Computed values

BaSrCa₂N₈ (P2) by HSE06 → density of states N(E) averaged over approximately EF ± 0.4 eV 0.361 states/eV per atom, frequency of the highest optical mode at Γ in the computed cell 1672 cm⁻¹, energy of mixing ΔE_mix (reference states: SrCaN₄ and BaCaN₄, both in space group C2) 6.249 meV/atom
CuAlTe₂ (R3m) by r2SCAN → density of states N(E) averaged over approximately EF ± 0.2 eV 0.052 states/eV per atom
MoAu6Zn (P4/mmm) by r²SCAN-L (remark: doubtful: a missing or small moment may come from starting with too little spin, or none) → net magnetization 0.0 μB/atom
Nb₄Rh₄Bi₃Sb (P4̄3m) by PET-OMat-S (machine-learned potential) → ΔEf -0.1 eV/atom
Sc₃Ir₂Tl (P4/mmm) by PBEsol → density of states N(E) averaged over approximately EF ± 0.4 eV 0.500 states/eV per atom, frequency of the highest optical mode at Γ in the computed cell 315.4 cm⁻¹
orthorhombic GeS (Pnma) by LDA (remark: doubtful: it relaxed to a cell whose proportions differ from the given one's by over 8%) → lowest q = 0 optical phonon frequency ν_opt (minus sign if imaginary) 55.07 cm⁻¹
Al₃As₂Sb (I4̄m2), -1.5% (001) biaxial strain by HSE06 → calculated lowest direct bandgap 1.911 eV
α-WC, +1.5% (112̄0) biaxial strain by PET-MAD-S 1.6 (machine-learned potential) → mean atomic volume 11 Å3/atom [expt.: unstrained WC (P-6m2): volume = 10.32 Å³/atom (diffraction)]
SrCa₂F₆ (P3̄1m), +0.8% (0001) biaxial strain by HSE06 → calculated band gap Eg 8.7 eV
HfTiNi2Si8 (P2/m) by r²SCAN-L → density of states N(E) averaged over approximately EF ± 0.4 eV 0.373 states/eV per atom
Sc2SeP (R-3m) by vdW-DF-cx → density of states N(E) averaged over approximately EF ± 0.2 eV 0.402 states/eV per atom, average vF 5.424 10⁵ m/s
InGaPSb (P2₁/m) by HSE06 → mean atomic volume 23 Å3/atom
YCoAl₅ (P4/mmm), +2% axial strain in the [100] direction by HSE06 → lowest q = 0 optical phonon frequency ν_opt (minus sign if imaginary) 152.7 cm⁻¹
TlPSSe2 (Immm) by r²SCAN+SOC → mean atomic volume 28 Å3/atom
Mg3Zn2O5 (R-3m), -1.6% biaxial strain in the (0001) plane by PET-OMAD-S (machine-learned potential) → strain energy 6.061 meV/atom, half-trace of the in-plane stress tensor (compression negative) -6.483 GPa
TbCo₂Si₂ (I4/mmm) by HSE06 → net magnetization 1.2 μB/atom